Computed values

With DFT (r2SCAN), we obtain for Ca3Co4Sn13 (Pm-3n) a field gradient Vzz (Ca) of 1.71 ×10²¹ V/m², a field gradient's asymmetry (Ca) of 0.00, a quadrupole coupling size (Ca) of 1.68 MHz, a highest NQR line (Ca) of 0.361 MHz, a field gradient Vzz (Co) of 1.61 ×10²¹ V/m² and a field gradient's asymmetry (Co) of 0.00.

With DFT (r2SCAN), we obtain for As₂MoTi (P-3m1) a permittivity at 633 nm (ε1) of -1.5 and a permittivity at 633 nm (ε2) of 21.

With r2SCAN+rVV10, we obtain for Mn₃Pd₂Te₈ (C2/m) a largest spin moment within a sphere of 4.09 μB.

With r2SCAN+rVV10, we obtain for CeLiSe₄Sr₂ (P2/m) a mean Bader charge (Li) of 0.92 e, a mean Bader charge (Sr) of 1.49 e, a mean Bader charge (Ce) of 1.81 e and a mean Bader charge (Se) of -1.43 e.

When Au4Sc (I4/m) is measured, the formation enthalpy is -286.5 kJ/mol (high-temperature direct synthesis calorimetry). Calculations on Au₄Sc (I4/m) with DFT (r2SCAN) yield an energy of formation of -0.6 eV/atom.

With DFT (r2SCAN), we obtain for FeMnNbSn (F-43m) a states at the Fermi level per eV per atom of its element (Nb 4d) of 0.36, a states at the Fermi level per eV per atom of its element (Mn 3d) of 0.48, a states at the Fermi level per eV per atom of its element (Fe 3d) of 0.47, a states at the Fermi level per eV per atom of its element (Sn 5s) of 0.008 and a states at the Fermi level per eV per atom of its element (Sn 5p) of 0.084.

With hybrid DFT (HSE06), we obtain for Cs₂Li₂S₄U (C2/m) a calculated least direct gap of 2.68 eV.

Calculations on B2 PdBe (Pm-3m) with DFT (r2SCAN) yield an energy of formation of -0.6 eV/atom.

With r2SCAN+rVV10, we obtain for AgCdRbTe₂ (I-4m2) a mean Bader charge (Rb) of 0.80 e, a mean Bader charge (Ag) of 0.10 e, a mean Bader charge (Cd) of 0.60 e and a mean Bader charge (Te) of -0.75 e.

Calculations on Na₃Te₆TiY₂ (C2/m) with r2SCAN+rVV10 yield a distance to the next valence band of its spin of 0.24 eV.

With hybrid DFT (HSE06), we obtain for Br₆CsLiTc (P312) a calculated band gap of 2.9 eV.

Calculations on Ba2RhHfO6 (Fm-3m) with DFT (r2SCAN) yield a mean Bader charge (Ba) of 1.58 e, a mean Bader charge (Rh) of 1.64 e, a mean Bader charge (Hf) of 2.63 e and a mean Bader charge (O) of -1.24 e.